r²SCAN+rVV10 predicts that C₉H₁₄ClNO₆ (#15) has a dNN(H–Cl) of 2.10 Å.
DFT (r2SCAN) gives Pa₃PbRb₄O₁₂ (#229) a total spin moment (SOC included) of 0.00 μB per formula unit.
DFT (r2SCAN) predicts that IrRh₃La₂As₄ (#115) has a local magnetic moment on Ir of 0.17 μB.
DFT (r2SCAN) gives Rh₄CaAs₁₂ (#204) a highest-frequency As NQR line of 45.0 MHz.
DFT (r2SCAN) predicts that defect chalcopyrite Ga₂MnS₄ has an occupation n_3d per Mn atom of 5.3, a manganese 3d band centre (filled states only, valence band top at zero) of -2.31 eV, an occupation n_4s per Ga atom of 1.0, a gallium 4s band centre (filled states only, valence band top at zero) of -7.70 eV, an occupation n_4p per Ga atom of 1.7 and an occupation n_3p per S atom of 4.7.
r²SCAN+rVV10 gives Y₆Sb₂Te₃Se (#12) an Y 4d partial density of states at the Fermi level per eV per Y atom of 0.63, a Sb 5s partial density of states at the Fermi level per eV per Sb atom of 0.005, a Sb 5p partial density of states at the Fermi level per eV per Sb atom of 0.063, a Te 5s partial density of states at the Fermi level per eV per Te atom of 0.004, a Te 5p partial density of states at the Fermi level per eV per Te atom of 0.069 and a Se 4p partial density of states at the Fermi level per eV per Se atom of 0.039.
r²SCAN+U gives paramontroseite VO₂ an incompressibility of 146 GPa. In experiments on VO2 (monoclinic M1, P21/c), the bulk modulus is 194 GPa (single crystal, 300 K, single-crystal XRD equation of state).
DFT (r2SCAN) gives ZnRhNiFe (#216) an ε2^inter(3 eV) of 14 and an ε2^inter(5 eV) of 6.4.